DFT results

Calculations on ScV5 (Cmmm) (on the lattice of ScMo5) with PET-OMAD-S (machine-learned potential) (remark: without LO-TO splitting) yield a highest optical phonon frequency at Γ of 231 1/cm.

With CHGNet 0.3.0 (machine-learned potential), we obtain for SnCSi (Imm2) (remark: without LO-TO splitting) a highest optical phonon frequency at Γ of 709 1/cm.

Calculations on BaMnWO6 (#149) (uniaxial [11-20] strain of +1%) with PBEsol (remark: without LO-TO splitting) yield a highest optical phonon frequency at Γ of 780 1/cm.

Calculations on LuCuO2 (#194) ((10-10) biaxial strain, ε∥ = -1.5%, ε⊥ = 0) with r2SCAN+D3(BJ)-ATM (remark: without LO-TO splitting) yield a highest optical phonon frequency at Γ of 788 1/cm.

Calculations on AlGaTe3 (#9) (+2% (100) biaxial strain) with r2SCAN (remark: without LO-TO splitting) yield a highest optical phonon frequency at Γ of 333 1/cm.

Calculations on TaAu3Al2 (#123) with PBEsol (remark: without LO-TO splitting) yield a highest optical phonon frequency at Γ of 265 1/cm.

Calculations on B2NP (#115) (+2% (001) biaxial strain) with r2SCAN (remark: without LO-TO splitting) yield a highest optical phonon frequency at Γ of 904 1/cm.

Calculations on RbK2ScCl6 (R-3) (+1% uniaxial strain along [11-20]) with r2SCAN (remark: without LO-TO splitting) yield a highest optical phonon frequency at Γ of 283 1/cm.

With PBEsol, we obtain for AgZn3InS5 (#1) (2 GPa) (remark: without LO-TO splitting) a highest optical phonon frequency at Γ of 356 1/cm.

With r2SCAN, we obtain for PbCaO2 (Pnma) (at 8 GPa) (remark: without LO-TO splitting) a highest optical phonon frequency at Γ of 554 1/cm.

Calculations on TiMo3S4Te4 (P3m1) (+0.5% uniaxial strain along [11-20]) with r2SCAN+D3(BJ) (remark: without LO-TO splitting) yield a highest optical phonon frequency at Γ of 431 1/cm.

Calculations on Al2Te5 (#36) ((001) biaxial strain, ε∥ = +2%, ε⊥ = 0) with PET-OMAD-S+D3(BJ) (machine-learned potential) (remark: without LO-TO splitting) yield a highest optical phonon frequency at Γ of 369 1/cm.

With SevenNet-0 (machine-learned potential), we obtain for NbNi4Ga (#12) (-2% (010) biaxial strain) (remark: without LO-TO splitting) a highest optical phonon frequency at Γ of 255 1/cm.

Calculations on Pd3Ge (#221) (at the lattice parameters of Pd3Sn) with r2SCAN (remark: without LO-TO splitting) yield a highest optical phonon frequency at Γ of 180 1/cm.

Calculations on beta-Bi2Pd with PBEsol (remark: without LO-TO splitting) yield a highest optical phonon frequency at Γ of 104 1/cm.

With r2SCAN+rVV10, we obtain for 2H-VS2 (#194) (remark: without LO-TO splitting) a highest optical phonon frequency at Γ of 443 1/cm. Measurements on VS2 (P-3m1) find a highest zone-centre phonon of 390 cm⁻¹ (powder, 5 K, far-infrared absorption in a CsI pellet).

Calculations on rock-salt PbSe (Fm-3m) (-3.6% uniaxial strain along [111]) with GFN1-xTB (tight binding) (remark: without LO-TO splitting) yield a highest optical phonon frequency at Γ of 34 1/cm. As measured, unstrained PbSe (Fm-3m) has a zone-centre TO phonon of 44 cm⁻¹ (300 K).

Calculations on LuGa4AlP6 (#156) with HSE06 (remark: without LO-TO splitting) yield a highest optical phonon frequency at Γ of 458 1/cm.

Calculations on Li2GaScO4 (#82) with r2SCAN (remark: without LO-TO splitting) yield a highest optical phonon frequency at Γ of 685 1/cm.

With PBEsol, we obtain for MgPb3Sn2Se6 (#156) (+5.4% shear deformation between [11-20] and [1-100]) (remark: without LO-TO splitting) a highest optical phonon frequency at Γ of 247 1/cm.

With EAM (force field), we obtain for Pd7Ni (#225) (remark: without LO-TO splitting) a highest optical phonon frequency at Γ of 227 1/cm.

With HSE06+D3(BJ), we obtain for Ag2ThBr6 (#162) (remark: without LO-TO splitting) a highest optical phonon frequency at Γ of 187 1/cm.

Calculations on Pd2AgSn2 (P-3m1) with WC (remark: without LO-TO splitting) yield a highest optical phonon frequency at Γ of 183 1/cm.

With r2SCAN, we obtain for TiGeO4 (#65) (uniaxial [001] strain of -0.75%) (remark: without LO-TO splitting) a highest optical phonon frequency at Γ of 828 1/cm.

With MACE-MPA-0+D3(BJ) (machine-learned potential), we obtain for SrVZnF6 (#149) (remark: without LO-TO splitting) a highest optical phonon frequency at Γ of 428 1/cm.

Calculations on Ga4Al3As3Sb4 (R3m) with PBEsol (remark: without LO-TO splitting) yield a highest optical phonon frequency at Γ of 356 1/cm.

Calculations on CsInBr2 (#166) (+1.5% (0001) biaxial strain) with r2SCAN (remark: without LO-TO splitting) yield a highest optical phonon frequency at Γ of 84 1/cm.

Calculations on TiW2Nb3C3 (R3) with MACE-MPA-0 (machine-learned potential) (remark: without LO-TO splitting) yield a highest optical phonon frequency at Γ of 583 1/cm.

With PBEsol, we obtain for K3CuO2 (#72) (remark: without LO-TO splitting) a highest optical phonon frequency at Γ of 528 1/cm.

Calculations on OF2 (#141) with HSE06+D3 (remark: without LO-TO splitting) yield a highest optical phonon frequency at Γ of 1063 1/cm.

Calculations on GeSbTe3 (#160) (uniaxial [1-100] strain of -2.4%) with r2SCAN+rVV10 (remark: without LO-TO splitting) yield a highest optical phonon frequency at Γ of 195 1/cm.

With PBEsol, we obtain for Hf2CrMn3 (#166) (uniaxial [1-100] strain of -0.75%) (remark: without LO-TO splitting) a highest optical phonon frequency at Γ of 353 1/cm.